- orthorhombic CaAu₅Ga₂ (Immm, orthorhombic): PBEsol cell volume per atom 18.9 Å3/atom
- trigonal Hf₃C₂N (P3̄m1, trigonal): HSE06 cell volume per atom 12.2 Å3/atom
- cubic Nb₃Au (Pm3̄n, cubic): r²SCAN cell volume per atom 17.8 Å3/atom [expt.: volume 17.73 Å³/atom (diffraction)]
- CoPSe (P213): WC cell volume per atom 14.2 Å3/atom
- Hf3Sn (P63/mmc): PBEsol cell volume per atom 20.9 Å3/atom
- hexagonal Mn₅Au (P6̄2m, hexagonal): OFR2 (remark: doubtful) cell volume per atom 14.8 Å3/atom
- cubic TiRhCoCu (F4̄3m, cubic): LDA cell volume per atom 12.2 Å3/atom
- hexagonal PbSiTeO₆ (P6̄c2, hexagonal): mBEEF cell volume per atom 13.2 Å3/atom
- tetragonal barium copper sulfur fluoride (P4/nmm, tetragonal): PBEsol cell volume per atom 18.2 Å3/atom
- tetragonal ordered Sn₀.₈₇₅Si₀.₁₂₅ (P4̄m2, tetragonal): SevenNet-0 (machine-learned potential) cell volume per atom 34.1 Å3/atom
- cubic Ag₂MnI₆ (Fm3̄m, cubic): SevenNet-l3i5 (machine-learned potential) cell volume per atom 32.9 Å3/atom
- rhombohedral carbon dioxide (R3̄c, rhombohedral), P = 1 GPa: PET-OMAD-S+D3(BJ) (machine-learned potential) cell volume per atom 13.1 Å3/atom [expt.: CO2 (Pa-3) at ambient pressure: volume 14.82 Å³/atom (150 K, diffraction)]
- rhombohedral ordered In₀.₂Al₀.₈As₀.₈Sb₀.₂ (R3m, rhombohedral), ε_biax = +1% in the (0001) plane: MACE-MPA-0 (machine-learned potential) cell volume per atom 26.0 Å3/atom
- orthorhombic ordered PdGe₀.₅Si₀.₅ (Pmma, orthorhombic): PBEsol cell volume per atom 14.7 Å3/atom
- OsAl2B2 (P4/mbm): optB86b-vdW cell volume per atom 10.5 Å3/atom
- tetragonal Sr₂Sc₂O₅ (P4/mmm, tetragonal), -3% axial strain in the [100] direction: SCAN+rVV10 cell volume per atom 14.4 Å3/atom